r²SCAN predicts that Al₃As₂B₄P₅ in Imm2, #44 has a cell parameter a of 3.489 angstrom, a cell parameter along the b axis of 3.501 angstrom, a c-axis length of 36.07 angstrom, a density of 3.233 g/cm^3 and an average nearest-neighbour interatomic distance of 2.150 angstrom.
r2SCAN-L gives F₄H₂Zn in C2/m, #12 a calculated band gap Eg of 4.7 eV.
r²SCAN gives AuC₂CdHf₄ in P-6m2, #187 (at the lattice parameters of Hf₄AuZnC₂) a density of states within about 0.2 eV of the Fermi energy of 0.447 states/eV per atom.
LDA predicts that MgNSe₃ in R-3, #148 has a V/N of 20 Å3/atom.
HSE06 gives wurtzite-derived N₃PZn₂ (-1.2% uniaxial deformation along [100]) an average electron effective mass of 0.35 mₑ.
GGA-PBEsol gives MgGeP₂ (magnesium germanium diphosphide) in P-4m2, #115 a total energy with respect to the I-42d-ordered phase of 67.36 meV per atom.
GGA-PBEsol gives MgCdNi4Ga2 in Cmmm (on the lattice of MgCdPt4Ga2) a density of states within about 0.2 eV of the Fermi energy of 0.564 states/eV per atom.
r²SCAN predicts that IrNi11 in P-62m has a formation enthalpy of 0.0 eV atom⁻¹.
r²SCAN gives Sn2Cd3Se4Te in Imm2 a harmonic average of the effective mass of holes over crystal directions of 0.691 mₑ.
rev-vdW-DF2 predicts that TlGaCl6 in C2 has a median optical transition energy of 7.258 eV.
LDA gives NiCuGaAl in F-43m a density of states within about 0.2 eV of the Fermi energy of 0.220 states/eV per atom and a mean magnitude of the group velocity on the Fermi surface of 10.89 10⁵ m/s.
GW (G0W0@PBEsol) gives AsB₂P in R3m, #160 ((10-10) biaxial strain, ε = -2.4%) a calculated band gap Eg of 1.4 eV.
GGA-PBEsol gives Co₂PtSi₄Ti in Pm, #6 a density of states within about 0.2 eV of the Fermi energy of 0.597 states/eV per atom.
BEEF-vdW predicts that F₅Pd₂ in C2/c, #15 has a density of states within about 0.4 eV of the Fermi energy of 0.507 states/eV per atom.
SevenNet-l3i5 (machine-learned potential) gives BiLu₂N in P4/nmm, #129 (remark: without LO-TO splitting) an ω_max(Γ) of 487 cm^-1.
GGA-PBEsol gives Co₂Ni₄Pd in I4mm, #107 a magnetic moment of 0.9 Bohr magnetons per atom.
PBEsol+SOC predicts that CoFe₃MnNi in P4mm, #99 has a density of states within about 0.2 eV of the Fermi energy of 1.358 states/eV per atom, a maximum local spin moment of 2.712 μ_B and a largest absolute orbital contribution to an atom's magnetic moment of 0.067 μ_B.
GGA-PBEsol predicts that Bi₂FeO₆Ru in P4/mmm, #123 has a calculated band gap Eg of 0.0 eV.
r²SCAN predicts that Cd₃In in Pm-3m, #221 ((001) biaxial strain, ε = +2.4%) has a density of states within about 0.2 eV of the Fermi energy of 0.341 states/eV per atom, a mean magnitude of the group velocity on the Fermi surface of 14.14 10⁵ m/s and an avg. in-plane stress (+ = tension) of 1.981 GPa.
HSE06 predicts that CrV₈ in I4/mmm, #139 has a calculated band gap Eg of 0.0 eV.
SevenNet-0 (machine-learned potential) gives RbKSrCr2O8 in R3m (+4.5% biaxial strain in the (0001) plane) a total energy per atom referenced to zero strain of 11.47 meV per atom and an avg. in-plane stress (+ = tension) of 2.350 GPa.
rVV10 gives C16H11ClO in P1 (+1% biaxial strain in the (001) plane, other dimensions held) a harmonic average of the effective mass of holes over crystal directions of 2.702 mₑ, a total energy per atom referenced to zero strain of 0.180 meV per atom and an avg. in-plane stress (+ = tension) of 0.280 GPa.
r2SCAN+D3(BJ) predicts that C4HN5 in P21/c has a V/N of 12 Å3/atom. In the lab, it shows a volume of 12.72 Å³/atom (200 K, diffraction).
HSE06 predicts that ZnSiSe in P3m1 has a calculated band gap Eg of 0.0 eV.